Computed values

SrCa4O5 in C2/m
functional: DFT-PBEsol
bulk modulus K: 109 GPa

Lu3S4 in #12
functional: DFT-HSE06
heat of formation: -2.22 eV/atom

KTlO2 in #160
functional: DFT-HSE06
theoretical band gap: 2.13 eV

Ti3Mo3Ge2Si in #189, uniaxially strained by -1% along [0001]
functional: DFT-HSE06
min. optical phonon freq. at Γ (imag. as negative): 127.9 1/cm

CaAsPN4 in #9
functional: DFT-r2SCAN
D_calc: 3.793 g/cm^3
average nearest-neighbor distance ⟨dNN⟩: 1.776 Å
cell parameter a: 7.139 Å
unit cell dimension b: 11.90 Å
length of lattice vector c: 5.368 Å
conventional-cell β: 129.1 °

chalcopyrite ZnGeN2, +1% equibiaxial strain in (001), other strain components zero
functional: DFT-PBEsol
remark: without LO-TO splitting
highest optical phonon frequency at Γ: 728 1/cm
experimental value: unstrained ZnGeN2 (Pna21): highest zone-centre phonon = 785.9 cm⁻¹ (single crystal, polarized micro-Raman)

Nb3Pd in #223, cell parameters taken from V3Pd
functional: optPBE-vdW
remark: without LO-TO splitting
highest optical phonon frequency at Γ: 342 1/cm

In5As2Sb3 in R3m
functional: PET-OMAD-S (machine-learned potential)
VRH shear modulus G: 21.06 GPa
E_Hill: 54.80 GPa
elastic tensor component C11: 77.62 GPa
elastic tensor component C12: 30.58 GPa
elastic tensor component C13: 28.65 GPa
elastic tensor component C33: 82.01 GPa